Computed values

Crystal  Symmetry  Case  Theory  Remark  Volume [Å³/atom]  expt.
ordered W₀.₅Mo₀.₅  Ama2, No. 40  -  PET-OMat-S (machine-learned potential)  -  16.2  -
4H-GaSe  -  +4.5% (0001) biaxial strain  PBE+D3(BJ)  -  26.0  unstrained GaSe (P63mc): volume = 24.41 Å³/atom (diffraction)
NbNiSi  F-43m  -  LAK  -  15.4  -
NaBiS₂  Fdd2, No. 43  -  PBE+D3(BJ)  doubtful  23.1  -
WC-type NbN  P-6m2  at 12 GPa  rSCAN  -  10.7  NbN (P-6m2) at ambient pressure: volume = 10.44 Å³/atom (diffraction)
ordered Ga₀.₅Al₀.₅P  P4̄m2, No. 115  -  CHGNet 0.3.0 (machine-learned potential)  -  20.9  -
ordered InP₀.₆As₀.₄  Cm, No. 8  -1.5% [001] uniaxial strain  r²SCAN  -  26.6  -
K₂SnTe₃  Cmce, No. 64  -0.75% (010) biaxial strain  PET-OMAD-S (machine-learned potential)  -  34.6  unstrained K2SnTe3 (Cmce): volume = 36.01 Å³/atom (170 K, diffraction)
GaAl2N3  P3m1  -  PET-MAD-S 1.6 (machine-learned potential)  -  10.7  -
SrPbRu₂O₆  I4̄2m, No. 121  +2% (110) biaxial strain  GGA-PBEsol  -  12.3  -
ordered W₀.₅Mo₀.₅Al₅  P312, No. 149  at 8 GPa  PET-OMat-S (machine-learned potential)  -  14.7  -
rock-salt KF  -  -  revPBE+D3(BJ)  -  19.3  volume = 19.11 Å³/atom (diffraction)
ordered InP₀.₂₅Sb₀.₇₅  Pmm2, No. 25  +1.2% [001] uniaxial strain  MACE-MPA-0 (machine-learned potential)  -  33.5  -
CoFe  P3̄m1, No. 164  -1% (101̄0) biaxial strain  MACE-MPA-0 (machine-learned potential)  -  11.7  unstrained CoFe (Pm-3m): volume = 11.66 Å³/atom (diffraction)
tetragonal LaOBiS₂  -  -  r²SCAN+rVV10  -  22.7  -
Cs₂PbGeI₆  Fm3̄m, No. 225  +1% (001) biaxial strain  PET-OMat-S (machine-learned potential)  -  48.4  -